Calculated properties

With DFT-r2SCAN, we obtain for RhOF (Pmn2_1) a mass density of 6.86 g/cm³, a formation energy ΔEcp relative to the most competing phases of 14 meV atom⁻¹ and an E_coh of 4.34 eV per atom. Calculations on ZrTi3Sn2C2 (P3m1) with r²SCAN, for the best-conducting or the mean polarisation yield a first plasmon energy Ep (best-conducting or mean polarisation) of 16.16 eV. With r²SCAN, of the electrons alone, at long wavelengths, we obtain for ZnBeC2N4 (C222) a refractive index n of 1.883 and a birefringence magnitude of 0.633. With DFT-HSE06, we obtain for Ca2CdAs2 (Cmc21) a calculated band gap of 1.6 eV. As measured, Ca2CdAs2 (Cmc21) has a band gap of 1.0 eV (UV/vis absorption). Calculations on WTaNaB6 (Pbam) with DFT-r2SCAN yield a mass density of 8.64 g/cm³, a formation energy ΔEcp relative to the most competing phases of 93 meV atom⁻¹, an E_coh of 6.34 eV per atom and a density of states at the Fermi level of 0.16 per eV per atom. Calculations on TiBaO2S (P4mm) with DFT-r2SCAN yield a calculated band gap of 1.7 eV. With DFT-PBEsol, we obtain for Al2Ru2Ta (I4/mmm) a mass density of 10.15 g/cm³ and a density of states at the Fermi level of 0.49 per eV per atom. Calculations on Zn(NH3)CN2 (Pna21) with r²SCAN+rVV10 yield a magnetic moment of 0.0 μB/atom.